At the r2SCAN meta-GGA level, Sc2ZrPb3B4 [P-6m2] shows a cell volume per atom of 17 Å³ per atom.

At the r2SCAN meta-GGA level, CsHf2Te3 [P-6m2] shows a cell volume per atom of 33 Å³ per atom.

According to r2SCAN meta-GGA, MgNi3Ga2 [P-3m1] has a cell volume per atom of 12 Å³ per atom.

At the r2SCAN meta-GGA level, Ni4Pt5 [I4/mmm] shows a cell volume per atom of 13 Å³ per atom.

According to r2SCAN meta-GGA, Tl2UO4 [Pbam] (no spin) has a cell volume per atom of 19 Å³ per atom.

At the r2SCAN meta-GGA level, Tl2Mg12Cd4InAlSe18 [Pm] shows a cell volume per atom of 27 Å³ per atom.

According to r2SCAN meta-GGA, Heusler Co2FeGe [Fm-3m] has a cell volume per atom of 12 Å³ per atom.

According to r2SCAN meta-GGA, Sc7TiP8 [Fm-3m] has a cell volume per atom of 18 Å³ per atom.

At the r2SCAN meta-GGA level, Ba10(O2)(PO4)6 [P-3] shows a cell volume per atom of 16 Å³ per atom.

According to r2SCAN meta-GGA, Tb2MnSe4 [Pnma] has a cell volume per atom of 28 Å³ per atom.

According to r2SCAN meta-GGA, BaMo6O12 [R-3] has a cell volume per atom of 13 Å³ per atom.

According to r2SCAN meta-GGA, PrIrGe [P4/nmm] has a cell volume per atom of 21 Å³ per atom.

According to r2SCAN meta-GGA, Co8Zn3Ge5 [Pm-3m] has a cell volume per atom of 12 Å³ per atom.

According to r2SCAN meta-GGA, BaSc4Ru3Ge [P4/nmm] has a cell volume per atom of 20 Å³ per atom.

According to r2SCAN meta-GGA, Ca2La3N4 [C2/m] has a cell volume per atom of 20 Å³ per atom.

At the r²SCAN+D4 level, TaNb8C3P5SBr [P3m1] shows a cell volume per atom of 15 Å³ per atom.

At the r2SCAN meta-GGA level, NaSc7Ta4WC9F6 [Cm] shows a cell volume per atom of 13 Å³ per atom.

At the r2SCAN meta-GGA level, MoCuSi [P4/nmm] shows a cell volume per atom of 13 Å³ per atom.

At the r2SCAN meta-GGA level, MgMo2O7 [Pa-3] shows a cell volume per atom of 18 Å³ per atom. As measured, MgMo2O7 (P21/c) has a volume of 15.68 Å³/atom (diffraction).

At the r²SCAN+rVV10 level, Li3Ga4Se8 [P-4] shows a cell volume per atom of 24 Å³ per atom.

According to r²SCAN+rVV10, IrAsSe [R-3] has a cell volume per atom of 18 Å³ per atom.

At the r2SCAN meta-GGA level, K2NaCu32Ag6 [P-3m1] shows a cell volume per atom of 17 Å³ per atom.

According to r²SCAN+rVV10, Bi31MoAs16S31Cl [Pm] has a cell volume per atom of 26 Å³ per atom.

At the r2SCAN meta-GGA level, LaNiZn [Pnma] shows a cell volume per atom of 19 Å³ per atom.